Simulation summary

Q: What does HSE06 give for a 2D sheet of ordered GaTe0.5Se0.5 (remark: doubtful)?
A: The ionization energy is 5.96 eV.

Q: What does r2SCAN give for Mg3Sc2O6 in R3m, No. 160?
A: The mean electron mass is 0.79 m_e.

Q: What does SCAN+rVV10 give for SrOsF6 in R-3m, No. 166 (on the lattice of BaOsF6)?
A: The net moment is 0.25 μB/atom.

Q: What does MACE-MPA-0 (machine-learned potential) give for Ti2CrMo in P4/mmm, No. 123?
A: The lowest optical phonon at the zone centre (negative if imaginary) is 137.9 cm⁻¹.

Task: estimate the HSE06 result for EuHCl in P4/nmm, No. 129 (+1% uniaxial strain along [110], other dimensions held).
Answer: calculated band gap 2.00 eV

Task: estimate the LDA result for TaIr3 in R-3m, No. 166.
Answer: density of states within about 0.4 eV of the Fermi level 0.415 states/eV per atom

Q: What does rVV10 give for Si2H2Cl4 in P2_1/c, No. 14 (remark: doubtful)?
A: The mean electron mass is 1.77 m_e.

Q: What does HSE06+D3(BJ) give for ordered GaTe0.25Se0.75 in Cm, No. 8 (+0.8% uniaxial strain along [010])?
A: The calculated smallest direct gap is 1.481 eV.

Task: estimate the PBEsol result for In6PSb5 in Pmm2, No. 25.
Answer: energy of formation -0.08 eV/atom

Q: What does LDA give for AgF2 in Cmce?
A: The volume is 13.0 Å³/atom.
When AgF2 (Pbca) is measured, the volume is 13.80 Å³/atom (diffraction).

Q: What does r2SCAN give for CrRhPd6 in P4/mmm, No. 123 (-3% biaxial strain in the (110) plane, other dimensions held) (remark: doubtful)?
A: The net moment is 0.00 μB/atom.

Q: What does PET-OMat-S (machine-learned potential) give for Pb3Hg2S4Se in R3m, No. 160?
A: The volume is 25.4 Å³/atom.